Simulation summary

r²SCAN predicts that cubic Cu6AgO8 in Fm-3m (remark: the magnetic order is undecided) has a site magnetic moment (max.) of 0.36 Bohr magnetons, a magnetic polarization J of 0.01 T, an absolute spin polarisation at the Fermi level of 3 % and an E(lowest non-FM order) − E(FM) of -6 meV per magnetic atom.

Experimentally, AlNbCo2 (Fm-3m) has a saturation moment per atom of 0.3375 μB. Experimentally, AlNbCo2 (Fm-3m) has an ordered moment of 0.67 μB (for Co). r²SCAN predicts that tetragonal AlNbCo2 in P4/mmm has a site magnetic moment (max.) of 1.35 Bohr magnetons, a magnetic polarization J of 0.00 T, an absolute spin polarisation at the Fermi level of 0.00 % and an E(lowest non-FM order) − E(FM) of -8 meV per magnetic atom.

r2SCANh predicts that Ni2Pd5O12 in P2/m has a site magnetic moment (max.) of 1.67 Bohr magnetons, a magnetic polarization J of 0.00 T and an E(lowest non-FM order) − E(FM) of -22 meV per magnetic atom.

r²SCAN gives cubic SnTi3C in Pm-3m a site magnetic moment (max.) of 0.42 Bohr magnetons, a magnetic polarization J of 0.00 T, an absolute spin polarisation at the Fermi level of 0.00 % and an E(lowest non-FM order) − E(FM) of -14 meV per magnetic atom.

r2SCAN+U predicts that rhombohedral W3Fe2O12 in R-3 has a site magnetic moment (max.) of 4.06 Bohr magnetons, a magnetic polarization J of 0.00 T and an E(lowest non-FM order) − E(FM) of -6 meV per magnetic atom.

Measurements on V2O3 (R-3c) find an ordered moment of 1.2 μB (for V). r²SCAN predicts that corundum-type divanadium trioxide (remark: the magnetic order is undecided) has a site magnetic moment (max.) of 1.37 Bohr magnetons and a magnetic polarization J of 0.00 T.

r²SCAN predicts that trigonal Pt6Co in P-3m1 (remark: the magnetic order is undecided) has a site magnetic moment (max.) of 2.22 Bohr magnetons, a magnetic polarization J of 0.00 T, an absolute spin polarisation at the Fermi level of 0.00 % and an E(lowest non-FM order) − E(FM) of -4 meV per magnetic atom.

r²SCAN gives Fe4CoZn4 in I4/mmm a site magnetic moment (max.) of 2.78 Bohr magnetons, a magnetic polarization J of 1.27 T, an absolute spin polarisation at the Fermi level of 18 % and an E(lowest non-FM order) − E(FM) of 70.4 meV per magnetic atom.

r2SCAN+U predicts that monoclinic Mg4CuO5 in P2_1/m has a site magnetic moment (max.) of 0.65 Bohr magnetons, a magnetic polarization J of 0.00 T and an E(lowest non-FM order) − E(FM) of -59 meV per magnetic atom.

r²SCAN gives orthorhombic Mn6Mo2Si2B3 in Pmmn a site magnetic moment (max.) of 3.18 Bohr magnetons, a magnetic polarization J of 0.00 T, an absolute spin polarisation at the Fermi level of 0.00 % and an E(lowest non-FM order) − E(FM) of -28 meV per magnetic atom.

r²SCAN predicts that tetragonal MoIn30MgO32 in P4mm (remark: the magnetic order is undecided) has a site magnetic moment (max.) of 1.02 Bohr magnetons, a magnetic polarization J of 0.02 T, an absolute spin polarisation at the Fermi level of 76 % and an E(lowest non-FM order) − E(FM) of 0.9 meV per magnetic atom.

r²SCAN gives monoclinic Ni5Fe4 in C2/m a site magnetic moment (max.) of 3.02 Bohr magnetons, a magnetic polarization J of 1.76 T, an absolute spin polarisation at the Fermi level of 58 % and an E(lowest non-FM order) − E(FM) of 58 meV per magnetic atom.

r²SCAN gives monoclinic InIr3Ni2Ba4 in P2/m (remark: the magnetic order is undecided) a site magnetic moment (max.) of 0.39 Bohr magnetons, a magnetic polarization J of 0.00 T, an absolute spin polarisation at the Fermi level of 11 % and an E(lowest non-FM order) − E(FM) of 0.0 meV per magnetic atom.

r2SCAN+U predicts that orthorhombic MnY2BaO5 in Pnma has a site magnetic moment (max.) of 3.95 Bohr magnetons, a magnetic polarization J of 0.00 T and an E(lowest non-FM order) − E(FM) of -2 meV per magnetic atom.

r²SCAN predicts that Mg20Ti7O26 in R3m (remark: the magnetic order is undecided) has a site magnetic moment (max.) of 0.97 Bohr magnetons, a magnetic polarization J of 0.00 T and an E(lowest non-FM order) − E(FM) of -1 meV per magnetic atom.

r²SCAN predicts that orthorhombic Al3CuMn3Si in Amm2 has a site magnetic moment (max.) of 2.97 Bohr magnetons, a magnetic polarization J of 0.00 T, an absolute spin polarisation at the Fermi level of 0.00 % and an E(lowest non-FM order) − E(FM) of -25 meV per magnetic atom.

r2SCAN+U+rVV10 predicts that monoclinic Mn2GeSi4O12 in C2 has a site magnetic moment (max.) of 4.18 Bohr magnetons, a magnetic polarization J of 0.00 T and an E(lowest non-FM order) − E(FM) of -5 meV per magnetic atom.

r²SCAN gives tetragonal Ga5Co2La in P4/mmm a site magnetic moment (max.) of 1.21 Bohr magnetons, a magnetic polarization J of 0.00 T and an absolute spin polarisation at the Fermi level of 0.00 %.

r2SCAN+rVV10 predicts that orthorhombic UAgCsSe3 in Cmcm (remark: the magnetic order is undecided) has a site magnetic moment (max.) of 2.00 Bohr magnetons and a magnetic polarization J of 0.13 T.

r2SCAN+rVV10 gives orthorhombic Sn4Ba4Cs in Pmmn (remark: the magnetic order is undecided) a site magnetic moment (max.) of 0.08 Bohr magnetons, a magnetic polarization J of 0.02 T and an absolute spin polarisation at the Fermi level of 25 %.

r²SCAN gives CeScSb2 in Fd-3m (remark: the magnetic order is undecided) a site magnetic moment (max.) of 1.01 Bohr magnetons, a magnetic polarization J of 0.00 T, an absolute spin polarisation at the Fermi level of 0.00 % and an E(lowest non-FM order) − E(FM) of -35 meV per magnetic atom.

r²SCAN gives tetragonal RuCoCaSi2 in P4/nmm (remark: the magnetic order is undecided) a site magnetic moment (max.) of 0.63 Bohr magnetons, a magnetic polarization J of 0.00 T, an absolute spin polarisation at the Fermi level of 0.00 % and an E(lowest non-FM order) − E(FM) of -3 meV per magnetic atom.

r²SCAN predicts that hexagonal Ni5CoGe3 in P6_3/mcm has a site magnetic moment (max.) of 1.52 Bohr magnetons, a magnetic polarization J of 0.15 T, an absolute spin polarisation at the Fermi level of 17 % and an E(lowest non-FM order) − E(FM) of 9 meV per magnetic atom.

SCAN predicts that hexagonal GaMn2N in P6_3/mmc has a site magnetic moment (max.) of 2.93 Bohr magnetons, a magnetic polarization J of 0.00 T, an absolute spin polarisation at the Fermi level of 0.00 % and an E(lowest non-FM order) − E(FM) of -164 meV per magnetic atom.